mBJ run on Zn2SSe (P3m1), +2% biaxial strain in the (0001) plane finished: theoretical smallest direct gap = 2.982 eV
DFT-LDA run on ZrZnI6 (No. 146), +4.5% shear, axes [11-20] and [1-100] finished: theoretical smallest direct gap = 1.321 eV
PBE0+D3(BJ) run on Ba2ZrTiO6 (Fm-3m), +1.5% uniaxial strain along [110], other dimensions held finished: theoretical smallest direct gap = 4.575 eV
DFT (PBE) run on ZrAl2SrO6 (No. 123), at 2 GPa finished: theoretical smallest direct gap = 2.318 eV
DFT (PBEsol) run on GaN, sheet finished: theoretical smallest direct gap = 2.598 eV
HSE06@PBE run on SnZrPb2O6 (No. 25), -1% equibiaxial strain in (001) finished: theoretical smallest direct gap = 3.501 eV
DFT (PBEsol) run on WS2, isolated sheet, biaxially strained in plane by +2.4% finished: theoretical smallest direct gap = 1.623 eV
PBE0@PBE run on ordered NaAl0.5In0.5Si2O6 (No. 5), +2.4% biaxial strain parallel to (001), zero out-of-plane strain finished: theoretical smallest direct gap = 6.565 eV
HSE06@PBE run on ordered Sn0.25Ge0.25Si0.5O2 (No. 10), +2.4% biaxial strain parallel to (001), zero out-of-plane strain finished: theoretical smallest direct gap = 3.357 eV
HSE06@PBE run on Na3Cl2Br (No. 139) finished: theoretical smallest direct gap = 5.891 eV
HSE06@PBE run on ordered Ge0.5Si0.5O2 (No. 5), +1.6% biaxial strain parallel to (001), zero out-of-plane strain finished: theoretical smallest direct gap = 6.426 eV
HSE06@PBE run on ordered K0.5Na0.5ZnF3 (No. 225), -3% [001] uniaxial strain finished: theoretical smallest direct gap = 5.821 eV
HSE06@PBE run on Sn3Se4S2, sheet, +2% uniaxial strain in its plane, at right angles to a shortest lattice vector finished: theoretical smallest direct gap = 1.904 eV
HSE06@PBE run on scheelite-type HfGeO4, -1.5% [100] uniaxial strain finished: theoretical smallest direct gap = 5.985 eV
GW (G0W0@PBE) run on SnRbBr3 (No. 221), -0.5% equibiaxial strain in (111) finished: theoretical smallest direct gap = 1.219 eV
rSCAN run on ordered SnS0.8Se0.2 (No. 139), using the Pb5S4Se cell parameters (remark: doubtful: the gap is so narrow that the bands may be crossed or inverted) finished: theoretical smallest direct gap = 0.064 eV; vs measured: SnS0.8Se0.2 (alloy, orthorhombic, Pnma): smallest direct gap = 1.2 eV (film, UV-Vis transmission)
DFT (PBEsol) run on ordered In0.5Al0.5P (No. 160), +2% equibiaxial strain in (0001) finished: theoretical smallest direct gap = 1.041 eV; vs measured: In0.5Al0.5P (zincblende random alloy, F-43m): smallest direct gap = 2.6 eV (film, low-temperature optical absorption)
HSE06@PBE run on Pb2AsTaO6 (No. 38), using the Pb2SbTaO6 cell parameters finished: theoretical smallest direct gap = 2.414 eV
r2SCAN+rVV10 run on Si2TiO6 (No. 164) finished: theoretical smallest direct gap = 1.201 eV
PW91 run on InGaAlN3 (Cmc21), +1.5% biaxial strain in the (010) plane finished: theoretical smallest direct gap = 1.407 eV
HSE06@PBE run on Ga2CdGeN4 (No. 82), -0.75% equibiaxial strain in (001) finished: theoretical smallest direct gap = 2.103 eV
DFT-LDA run on ordered Si0.5Ge2.5N4 (No. 6) finished: theoretical smallest direct gap = 2.620 eV
HSEsol run on SnO, isolated sheet finished: theoretical smallest direct gap = 4.005 eV
r2SCAN0 run on CsLiSO (P3m1) finished: theoretical smallest direct gap = 2.925 eV
DFT-LDA run on Sb2Se2Te (No. 166), +3% biaxial strain parallel to (0001), zero out-of-plane strain (remark: doubtful: the gap is so narrow that the bands may be crossed or inverted) finished: theoretical smallest direct gap = 0.073 eV
HSE06 hybrid DFT run on cubic ZrSrO3 finished: theoretical smallest direct gap = 5.200 eV
PW91 run on cubic HfPbO3, at 8 GPa finished: theoretical smallest direct gap = 2.500 eV; vs measured: HfPbO3 (perovskite, Pbam) at ambient pressure: band gap = 3.4 eV (optical measurement)
HSE06@PBE run on ZrSi3O8 (P3), +0.8% uniaxial strain along [0001] finished: theoretical smallest direct gap = 6.771 eV
HSE06@PBE run on ordered Cs0.5Rb0.5MgCl3 (No. 187) finished: theoretical smallest direct gap = 6.320 eV
r2SCAN meta-GGA run on NaH2N (No. 82) finished: theoretical smallest direct gap = 2.571 eV
HSE06@PBE run on Ba2In2O5 (Ima2) finished: theoretical smallest direct gap = 2.253 eV; vs measured: optical gap = 2.94 eV (at an unstated temperature, by diffuse reflectance spectroscopy, on a polycrystal)
DFT (PBE) run on CsSrCl3 (P1) finished: theoretical smallest direct gap = 5.192 eV